{"formula": "In4AsP2Te", "sg": "Cmmm", "xc": "MS0", "mean atomic volume [A^3/atom]": 23}
{"formula": "Sr4MnPdO6", "sg": "C2/m", "xc": "DFT-LDA", "remark": "doubtful: it includes the strain energy of another functional's geometry", "ΔE_mix vs. Immm Sr2MnO3 and Immm Sr2PdO3 [meV atom⁻¹]": -21.84}
{"formula": "Mg2LaZn2", "sg": "I4/mmm", "case": "-1% biaxial strain parallel to (110)", "xc": "r2SCAN meta-GGA", "remark": "without LO-TO splitting", "highest Γ-point phonon frequency [1/cm]": 275}
{"formula": "Sn3Ge4C", "sg": "P3m1", "case": "at 3 GPa", "xc": "r2SCAN+D3(BJ)", "DOS within ~0.2 eV of EF [states/eV per atom]": 0.133}
{"formula": "PbZrO3", "sg": "Cm", "xc": "DFT (PBEsol)", "cell parameter a [Å]": 8.330, "length of lattice vector b [Å]": 8.219, "c [Å]": 4.185, "mass per unit volume [g/cm^3]": 8.032, "mean nearest-neighbour (NN) spacing [Å]": 2.110, "β angle of the conventional unit cell [°]": 90.59, "lab value": "PbZrO3 (Pbam): density 8.3 g/cm³"}
{"formula": "SrPbC4N4S4", "sg": "C2", "xc": "optB88-vdW", "directionally averaged hole effective mass (harmonic mean) [mₑ]": 1.856}
{"formula": "MgHg3S2Se2", "sg": "Fmm2", "xc": "r2SCAN+D3(BJ)", "directionally averaged hole effective mass (harmonic mean) [mₑ]": 0.190}
{"formula": "beta-MoSi2", "xc": "HSE06 hybrid DFT", "calculated bandgap [eV]": 0.6}
{"formula": "LaRuP", "sg": "P4/nmm", "xc": "HSE06 hybrid DFT", "remark": "doubtful: it includes the strain energy of another functional's geometry", "E_f [eV per atom]": -1.2}
{"formula": "Ba2CdSb2", "sg": "Cmc21", "xc": "rMGGAC", "calculated bandgap [eV]": 1.1}
{"formula": "Cd5SeTe4", "sg": "I-4", "xc": "PET-OMAD-S (machine-learned potential)", "E_f [eV per atom]": -0.4}
{"formula": "CoSi2", "sg": "I4/mcm", "case": "at 1.5 GPa", "xc": "DFT (PBEsol)", "mean atomic volume [A^3/atom]": 12, "lab value": "CoSi2 (Fm-3m) at ambient pressure: volume 12.87 Å³/atom (diffraction)"}
{"formula": "Pd2Ag3", "sg": "C2/m", "xc": "DFT (PBEsol)", "DOS within ~0.2 eV of EF [states/eV per atom]": 0.309, "Hill shear modulus [GPa]": 49.02, "aggregate Young's modulus Y (VRH) [GPa]": 132.6, "VRH Poisson's ratio": 0.352, "isotropic aggregate VP [km/s]": 4.355, "aggregate shear-wave velocity VS [km/s]": 2.079}
{"formula": "CsRbLi2Hg2Se4", "sg": "Cmm2", "xc": "r2SCAN meta-GGA", "mean atomic volume [A^3/atom]": 30}
{"formula": "ZnTe", "sg": "P6422", "case": "-1.2% biaxial strain parallel to (11-20)", "xc": "DFT-LDA", "E(ε) − E(0) [meV atom⁻¹]": 2.499, "⟨σ∥⟩ (tension positive) [GPa]": -1.388}
{"formula": "Rh3Hg2Sb", "sg": "P-3m1", "xc": "r2SCAN-L", "DOS within ~0.2 eV of EF [states/eV per atom]": 0.716}
{"formula": "In4GaPAs4", "sg": "R3m", "case": "+4.5% biaxial strain parallel to (0001), zero out-of-plane strain", "xc": "DFT (PBEsol)", "lowest zone-center optical phonon frequency (negative if imaginary) [1/cm]": 33.99}
{"formula": "Bi2S2Se", "sg": "R-3m", "xc": "rVV10", "elastic modulus C13 [GPa]": 23.86, "elastic modulus C33 [GPa]": 42.79, "elastic modulus C44 [GPa]": 22.82, "VRH Poisson's ratio": 0.260}
{"formula": "BiSeBr", "sg": "P21/m", "xc": "GW (G0W0@PBE)", "calculated bandgap [eV]": 2.1, "lab value": "BiSeBr (Pnma): band gap 1.5 eV (experimental value quoted from Springer Materials)"}
{"formula": "In2AlGaSe6", "sg": "P1", "case": "at 8 GPa", "xc": "DFT (PBEsol)", "remark": "without LO-TO splitting", "highest Γ-point phonon frequency [1/cm]": 429}
{"formula": "Mg2SSe", "sg": "R-3m", "case": "at 5 GPa", "xc": "DFT (PBEsol)", "remark": "without LO-TO splitting", "highest Γ-point phonon frequency [1/cm]": 366}
{"formula": "La2SnSi3Sb2", "sg": "Fmmm", "xc": "r2SCAN meta-GGA", "remark": "doubtful: the cell and its end members may not have kept one structure", "ΔE_mix vs. P4/mmm LaSn2Sb and P4/mmm LaSi2Sb [meV atom⁻¹]": 30.26}
{"formula": "CsCl-type NiAl", "case": "-2% uniaxial deformation along [110]", "xc": "PET-MAD-S 1.6 (machine-learned potential)", "lowest zone-center optical phonon frequency (negative if imaginary) [1/cm]": 298.4}
{"formula": "BaSrTaNbO7", "sg": "P1", "xc": "r2SCAN meta-GGA", "remark": "doubtful", "effective mass of electrons [mₑ]": 2.05}